Computed values

Crystal & Symmetry & Case & expt. & Theory & Remark & Result \\
\hline
AuAg & No. 141 & initial symmetry I41/amd & Ag0.5Au0.5 (alloy, Fm-3m): formation enthalpy -0.95 kcal/mol (solid solution) & RPA@r²SCAN & - & E$_{form}$ -0.06 eV per atom \\
ordered AuCd$_{0.5}$Zn$_{0.5}$ & No. 139 & - & - & DFT (PBEsol) & - & E$_{form}$ -0.18 eV per atom \\
Mg$_{4}$PbSiO$_{8}$ & No. 156 & - & - & rSCAN & doubtful: it includes the strain energy of another functional's geometry & E$_{form}$ -2.46 eV per atom \\
Al$_{4}$SiC$_{4}$ & No. 186 & under 4.5 GPa & Al4SiC4 (P63mc) at ambient pressure: volume 11.20 Å³/atom (298 K, diffraction) & PET-OMAD-S+D3(BJ) (machine-learned potential) & - & V/N 10.7 Å³ per atom \\